DFT results

HSE06 predicts that Hg<sub>3</sub>Zn<sub>2</sub>Te<sub>5</sub> (100) [#44] (film thickness 8.9 Å) has a calculated direct gap E<sub>g</sub>,dir of 1.682 eV.

PBEsol predicts that the (11-20) surface of GaSiO3 [P-31m] (7.0 Å film) has a calculated direct gap E<sub>g</sub>,dir of 3.217 eV.

HISS predicts that Na<sub>3</sub>LaCl<sub>6</sub> [#148] has a calculated direct gap E<sub>g</sub>,dir of 7.436 eV.

HSE06 gives Sr<sub>2</sub>CdAs<sub>2</sub> (100) [#36] (film thickness 6.6 Å) a calculated direct gap E<sub>g</sub>,dir of 0.953 eV.

HSE12 gives Ag<sub>2</sub>HgGeS<sub>2</sub>Te<sub>2</sub> (110) [#42] (film thickness 12.0 Å) a calculated direct gap E<sub>g</sub>,dir of 2.129 eV.

HSE06 predicts that orthorhombic BiVO<sub>4</sub> (010) (film thickness 5.9 Å) has a calculated direct gap E<sub>g</sub>,dir of 4.181 eV.

HSE06 predicts that cubic CaF<sub>2</sub> has a calculated direct gap E<sub>g</sub>,dir of 9.616 eV. Experiment gives it a smallest direct gap of 12.1 eV (far-UV reflectance).

HSEsol predicts that RhAsTe [#29] has a calculated direct gap E<sub>g</sub>,dir of 1.435 eV.

HSE06 gives CsRb<sub>4</sub>Br<sub>5</sub> (110) [#139] (film thickness 6.9 Å) a calculated direct gap E<sub>g</sub>,dir of 5.258 eV.

rVV10 predicts that Ge<sub>2</sub>Bi<sub>2</sub>S<sub>5</sub> [#164] has a calculated direct gap E<sub>g</sub>,dir of 0.648 eV.

r2SCAN predicts that In<sub>2</sub>PAs (110) [#29] (film thickness 10.3 Å) has a calculated direct gap E<sub>g</sub>,dir of 0.416 eV.

HSE06 gives Rb<sub>2</sub>Hg<sub>2</sub>SnI<sub>4</sub> (101) [#139] (film thickness 12.5 Å) a calculated direct gap E<sub>g</sub>,dir of 1.287 eV.

LDA predicts that SbAlTe<sub>3</sub> (100) [#2] (film thickness 8.1 Å) has a calculated direct gap E<sub>g</sub>,dir of 1.085 eV.

WC gives Tl<sub>2</sub>GeF<sub>6</sub> [#225] a calculated direct gap E<sub>g</sub>,dir of 4.670 eV.

HISS+SOC gives a 2D sheet of HfP<sub>2</sub>O<sub>6</sub>F<sub>2</sub> [#164] (number of layers: 1) a calculated direct gap E<sub>g</sub>,dir of 7.897 eV.

HSE06+D3(BJ) predicts that NbSe<sub>2</sub>IBr [#2] has a calculated direct gap E<sub>g</sub>,dir of 1.822 eV.